DFT results

ScNbO<sub>4</sub> (space group C2/c); vdW-DF2 (remark: doubtful: it includes the strain energy of another functional's geometry); energy of formation: -3.35 eV per atom
NaLiSn<sub>2</sub>Br<sub>6</sub> (space group R3); PET-OMat-S (machine-learned potential) (remark: without LO-TO splitting); top optical phonon: 194 cm⁻¹
ordered Cs<sub>0.5</sub>Rb<sub>1.5</sub>Te (space group P-4m2); rMS-RPBEl; hole mass (harmonic mean over directions): 2.759 m_e
HfZrPtS<sub>6</sub> (space group P3m1); r2SCAN+rVV10; mean electron mass: 0.64 electron masses
Ag<sub>3</sub>VS<sub>2</sub>Se<sub>2</sub> (space group Cmm2); r2SCAN; energy of formation: -0.44 eV per atom
Ag3PtCu2Al2 (space group Fmmm); HSE06; bulk modulus: 130 GPa
Hf<sub>2</sub>CrIn (space group P4/mmm), uniaxial strain ∥ [100]: +0.8%; PBEsol; volume: 18.6 Å³ per atom
Mo<sub>2</sub>CuRh (space group I4/mmm); PBEsol; calculated band gap: 0.00 eV
Ag2In2SeS3 (space group C2), +1% biaxial strain in the (001) plane; PBEsol (remark: without LO-TO splitting); top optical phonon: 303 cm⁻¹
Zr<sub>6</sub>AlC (space group R-3); r2SCAN; density: 5.949 g/cm³; mean distance to the nearest neighbour: 2.372 Å; lattice constant a: 8.542 Å; lattice constant c: 7.770 Å; mean distance from the C site to its 6 nearest neighbours: 2.262 Å
2H-WS2 (space group P63/mmc); PBEsol on HSE06 bands with spin–orbit coupling; electron mobility at 300 K (mean over directions): 213.6 cm²/(V s); electron mobility at 300 K (in the basal plane): 214.0 cm²/(V s); electron mobility at 300 K (along c): 212.9 cm²/(V s); electron mobility at 300 K (along the stress): 214.0 cm²/(V s); electron mobility at 300 K (across the stress, on average): 213.4 cm²/(V s); hole mobility at 300 K (mean over directions): 865.7 cm²/(V s)
AuGaSe2 (space group I-42d); HISS; calculated band gap: 0.59 eV
ZrSn2S4Se2 (space group Cm), +1.5% biaxial strain in the (010) plane; GLLB-SC; calculated band gap: 1.02 eV
Ti<sub>4</sub>GaSiN<sub>2</sub> (space group P-6m2); r2SCAN; resistivity from phonons at 300 K (in the basal plane): 22.99 μΩ cm; resistivity from phonons at 300 K (along c): 50.68 μΩ cm; electron-phonon coupling constant λ: 0.409; electrons' mean free path at 300 K: 5.076 nm
Nb3WSn2 (space group Amm2); HSE06; density of states within about 0.2 eV of the Fermi level: 0.373 states/eV per atom; shear modulus (Hill average): 93.18 GPa; Young's modulus (Hill average): 239.0 GPa; Poisson's ratio (Hill average): 0.282; longitudinal speed of sound in a polycrystal: 5.401 km/s; transverse speed of sound in a polycrystal: 2.974 km/s
RbInSe (space group Cmcm), +2% uniaxial strain along [010]; LDA; volume: 32.1 Å³ per atom
Lu4SnC2Bi (space group P-6m2); HSE06; lowest optical phonon at the zone centre (negative if imaginary): 38.27 cm⁻¹
AgCuGa2O4 (space group P-6m2); PBEsol; mean electron mass: 0.42 electron masses
VWPd<sub>2</sub> (space group Cmmm); TPSS; density of states within about 0.2 eV of the Fermi level: 0.896 states/eV per atom; mean Fermi velocity: 3.563 10⁵ m/s
In<sub>6</sub>AlAs<sub>7</sub> (space group I-4m2); PBEsol; shear modulus (Hill average): 27.75 GPa; Young's modulus (Hill average): 71.73 GPa; elastic constant C11: 100.6 GPa; elastic constant C12: 27.54 GPa; elastic constant C13: 45.32 GPa; elastic constant C33: 80.57 GPa
PdNiO<sub>2</sub> (space group R-3m); PBEsol; lowest optical phonon at the zone centre (negative if imaginary): 148.6 cm⁻¹
HfZr<sub>2</sub>S<sub>2</sub>Se<sub>2</sub>Te<sub>2</sub> (space group Cm), (001)-plane biaxial strain: +2.4%; r2SCAN+D3(BJ); lattice constant a: 15.26 Å; lattice constant b: 3.869 Å; lattice constant c: 8.907 Å; density: 5.543 g/cm³; mean distance to the nearest neighbour: 2.660 Å; shortest distance from S to its first shell of neighbours: 2.492 Å
Cs<sub>2</sub>AuBr (space group R-3m), lattice fixed to that of Cs<sub>2</sub>AuCl; r2SCAN+D3(BJ); calculated smallest direct gap: 3.456 eV
A15 V<sub>3</sub>Sb; AM05; volume: 14.4 Å³ per atom [observed: volume 15.07 Å³/atom (diffraction)]